Computed values

[DFT (PBEsol)] hexagonal GdNiAs (P63/mmc): volume = 18.0 Å³ per atom
[DFT (PBEsol)] tetragonal MoCuNi2 (I4/mmm): volume = 11.8 Å³ per atom
[vdW-DF3-opt2] orthorhombic SrCaMgAsBi (Cmc21): volume = 29.8 Å³ per atom
[MACE-MPA-0 (machine-learned potential)] orthorhombic HfMoB4 (Immm): volume = 9.4 Å³ per atom
[DFT (r2SCAN)] monoclinic SrCaPtAg (C2): volume = 26.5 Å³ per atom
[DFT (PBEsol)] trigonal Be3CdZn2Se6 (P3m1): volume = 20.4 Å³ per atom
[PET-OMAD-S (machine-learned potential)] monoclinic Ga3AlP3As (Cm): volume = 20.8 Å³ per atom
[DFT (LDA)] Au6Ag (P4/mmm): volume = 18.0 Å³ per atom
[DFT (r2SCAN)] lonsdaleite (carbon) (P63/mmc): volume = 5.7 Å³ per atom [lab value: volume = 5.56 Å³/atom (diffraction)]
[hybrid DFT (HSE06)] PbCd4Se5 (I-4): volume = 31.0 Å³ per atom
[DFT (LDA)] tetragonal GaAs (gallium arsenide) (P42/mnm), biaxially strained by +3.6% in the (001) plane: volume = 24.8 Å³ per atom [lab value: unstrained GaAs (F-43m): volume = 22.59 Å³/atom (diffraction)]
[PET-MAD-S 1.6 (machine-learned potential)] orthorhombic Fr2CdTe2 (Ibam): volume = 48.0 Å³ per atom
[DFT (PBEsol)] tetragonal Sr2SeH2 (I4/mmm): volume = 19.6 Å³ per atom
[CHGNet 0.3.0 (machine-learned potential)] cubic Rb2PtF6 (rubidium hexafluoroplatinate(IV)) (Fm-3m): volume = 18.9 Å³ per atom
[GAM] trigonal LiIrSe2 (P-3m1): volume = 19.2 Å³ per atom
[hybrid DFT (HSE06)] tetragonal ZrSn2GeO8 (I-4): volume = 10.8 Å³ per atom